| crystal | symmetry | case | theory | calculated band gap [eV] | lab value |
|---|---|---|---|---|---|
| tetragonal ZrScN2 | P4/mmm | - | hybrid DFT (HSE06) | 0.00 | - |
| ZnMoO4 | I41/a | at 8 GPa | B1WC | 2.74 | ZnMoO4 (wolframite, P2/c) at ambient pressure: band gap 3.22 eV |
| tetragonal Al6ZnCuLa2 | P4mm | - | DFT (r2SCAN) | 0.00 | - |
| chalcopyrite magnesium silicon phosphide | I-42d | - | DD-PBE0+SOC | 2.02 | band gap 2.34 eV (chalcopyrite, UV-vis-NIR transmittance) |
| stannite-type CdCu2GeTe4 | - | - | MN15 | 2.01 | - |
| tetragonal Nb2Hf2CN3 | P4/mmm | - | hybrid DFT (HSE06) | 0.00 | - |
| cubic Si4GeC3 | P-43m | -1.6% (001) biaxial strain | hybrid DFT (HSE06) | 0.00 | - |
| gray antimony (Sb) | - | -3% (10-10) biaxial strain | WC | 0.00 | unstrained Sb (amorphous): band gap 0.1 eV |
| tetragonal ZnLa2O2 | I4/mmm | - | vdW-DF-cx | 0.00 | - |
| orthorhombic tungsten difluoride dioxide | Cmcm | - | DFT (PBEsol) | 2.88 | - |
| CdZnSn2Bi4 | I-4 | at 4.5 GPa | optB86b-vdW | 0.00 | - |
| trigonal AlIn5As6 | P3m1 | - | hybrid DFT (HSE06) | 0.69 | - |
| trigonal AlIn3N3As | P3m1 | - | HISS | 0.00 | - |
| tetragonal ordered W0.5Mo0.5Pt | P4/mmm | - | r2SCAN+SOC | 0.00 | - |
| tetragonal potassium orthovanadate | I-42m | +2% biaxial strain parallel to (001), zero out-of-plane strain | hybrid DFT (HSE06) | 5.03 | - |
| monoclinic GaZnAgS3 | Cm | - | hybrid DFT (HSE06) | 1.88 | - |
| monoclinic zirconium disilicide | P21/m | - | DFT (LDA) | 0.00 | ZrSi2 (phase not stated): band gap 0 eV (metallic, no gap) |
| tetragonal tantalum arsenide | I41md | 12 GPa | HSEsol | 0.00 | - |
| trigonal Be2CaP2 | P-3m1 | lattice fixed to that of SrBe2P2 | DFT (LDA) | 0.74 | - |
| monoclinic In4ScLuS8 | C2/m | -3% (010) biaxial strain | hybrid DFT (HSE06) | 0.00 | - |
| rhombohedral WNa3O3F3 | R3 | under uniaxial strain of +1.2% in the [0001] direction | DD-PBE0 | 8.59 | - |
| trigonal Zn2Co2Si | P-3m1 | lattice fixed to that of Co2Al2Si | WC | 0.00 | - |
| orthorhombic TaSr2NO3 | Cmcm | -3.6% biaxial strain parallel to (010), zero out-of-plane strain | r2SCAN+rVV10 | 1.23 | - |
| orthorhombic TiLuNO2 | I212121 | - | PBEsol+U | 1.69 | - |